When Al5Rh2Ti (Cm, No. 8) (uniaxially strained by +1.6% along [001]) is calculated with GGA-PBEsol, the density of states within about 0.2 eV of the Fermi energy is 0.532 states/eV per atom, the strain-induced change in total energy is 1.875 meV/atom and the uniaxial tensile stress (negative in compression) is 2.477 GPa.
We ran HSE06 on Ac2SH4 (R-3m, No. 166) and found that its theoretical band-gap energy is 3.53 eV.
When SnScIO6 (P312, No. 149) is calculated with LDA, the optical absorption threshold at 10 per micron is 2.075 eV, the reflectivity at 589 nm is 26.82 %, the 589 nm refractive index is 3.056, the extinction coefficient at 589 nm is 0.504, the 193 nm refractive index is 1.991 and the extinction coefficient at 193 nm is 2.027.
We ran SevenNet-0 (machine-learned potential) on Pd4HfScSi2 (Amm2, No. 38) and found that its formation energy is -0.89 eV/atom.
We ran SCAN on ordered Mg0.25Cd0.75Se0.25Te0.75 (P3m1, No. 156) (-3.6% (0001) biaxial strain) and found that its volume per atom is 31.5 Å3/atom.
When C2H6I5SeTa (Cmc2_1, No. 36) is calculated with rVV10 (remark: doubtful), the hole effective mass (harmonic mean over directions) is 1.450 m_0.
When ordered CaIn0.5Ga0.5N (P4mm, No. 99) is calculated with r²SCAN, the density of states within about 0.2 eV of the Fermi energy is 0.132 states/eV per atom.
We ran LAK on Ni2PtSi (Pmma) (remark: doubtful: it includes the strain energy of another functional's geometry) and found that its formation energy is -0.29 eV/atom.
When silicon diselenide (SiSe2) (Ibam, No. 72) (uniaxially strained by -0.75% along [100]) is calculated with SCAN0, the theoretical smallest direct gap is 4.039 eV.
When TiSeS4 (P2/m, No. 10) is calculated with TASK, the theoretical smallest direct gap is 0.972 eV.
When Sn2Pb5Se7 (Immm, No. 71) (Immm ordering, 43% unlike pairs) is calculated with GFN1-xTB (tight binding), the lowest zone-centre optic mode frequency (negative when imaginary) is 19.81 cm⁻¹.
When SnTiO3 (I4/m) (on the lattice of PbTiO3) is calculated with HSEsol, the theoretical smallest direct gap is 2.296 eV.
When Ca2Ta2O7 (Fd-3m) is calculated with AM05, the theoretical band-gap energy is 2.32 eV.
We ran GGA-PBEsol on FeCo7 (Cmmm) and found that its magnetic moment per atom is 1.71 μ_B/atom.
We ran r²SCAN on Al5GaInP7 (R3m, No. 160) (+2% (0001) biaxial strain) and found that its average electron effective mass is 0.35 m_0.
We ran GGA-PBEsol on Pt2SnHfS8 (C2/c, No. 15) (remark: doubtful) and found that its average electron effective mass is 0.44 m_0.
We ran GGA-PBEsol on CuMoNbTi (Pmmm, No. 47) (+1% (001) biaxial strain) and found that its density of states within about 0.4 eV of the Fermi energy is 0.871 states/eV per atom, its strain-induced change in total energy is 2.218 meV/atom and its direction-averaged in-plane stress σ_ip (positive for tension) is 2.513 GPa.
When ordered Nb3In0.5Ga0.5 (Pm-3, No. 200) is calculated with r²SCAN (remark: doubtful: the cell's symmetry or starting geometry may have kept it from a lower structure), the distance from niobium to the closest atom in its first coordination shell is 2.543 Å and the maximum first-shell Nb–neighbour separation r_max is 3.205 Å.
When Mg2HfO4 (C2/m) is calculated with HSE06 (remark: doubtful: it includes the strain energy of another functional's geometry), the formation energy is -3.17 eV/atom.
We ran r²SCAN on Y2NiZnO6 (C2/m) and found that its average electron effective mass is 1.74 m_0.
When Fe3YCa2O8 (P4/mmm, No. 123) is calculated with GGA-PBEsol, the magnetic moment per atom is 0.73 μ_B/atom.
When Sc2SnSe2Te2 (C2, No. 5) (C2 ordered phase) is calculated with r²SCAN, the hole effective mass (harmonic mean over directions) is 0.343 m_0 and the energy relative to the Imm2 ordering is -9.581 meV/atom.
We ran r2SCAN+D3(BJ) on W2HfS5Te (P3m1) and found that its D_calc is 7.570 g/cm3, its average nearest-neighbor distance ⟨d_NN⟩ is 2.490 Å, its unit-cell edge length a is 3.342 Å, its lattice constant c is 18.92 Å and its average Hf-site bond length (6 nearest neighbors) is 2.507 Å.
We ran B3PW91 on Cu3SrSi4O12 (Im-3, No. 204) and found that its magnetic moment per atom is 0.15 μ_B/atom.
We ran PET-OMAD-S (machine-learned potential) on Ti4PtGa (I422) and found that its lowest zone-centre optic mode frequency (negative when imaginary) is 75.08 cm⁻¹.
We ran HISS+SOC on ordered Mg0.25Cd0.25Zn0.5Se0.5S0.5 (Cm, No. 8) and found that its theoretical band-gap energy is 2.87 eV.
When Ga5H9 (I4mm, No. 107) (at a pressure of 2 GPa) is calculated with PET-MAD-S 1.6+D3(BJ) (machine-learned potential), the volume per atom is 14.4 Å3/atom.
We ran LAK on MgZnTe2 (Pmn21) (+1% uniaxial strain along [100]) and found that its theoretical band-gap energy is 2.48 eV.
We ran OFR2 on OsMnSi2 (P2_1, No. 4) and found that its magnetic moment per atom is 0.59 μ_B/atom.
When PuPd2Si2 (I4/mmm) (+2.4% biaxial strain in the (110) plane, other dimensions held) is calculated with HSE06, the theoretical band-gap energy is 0.00 eV.
We ran optPBE-vdW on ZrRuFeSi (F-43m) and found that its VRH shear modulus G is 90.83 GPa, its Young's modulus E in the Hill approximation is 237.0 GPa, its c11 is 355.2 GPa, its c12 is 126.0 GPa and its c44 is 77.73 GPa.
As measured, unstrained AgAlTe2 (I-42d) has a volume of 29.31 Å³/atom (diffraction). When chalcopyrite silver aluminum telluride (+3% (100) biaxial strain) is calculated with r²SCAN, the volume per atom is 31.3 Å3/atom.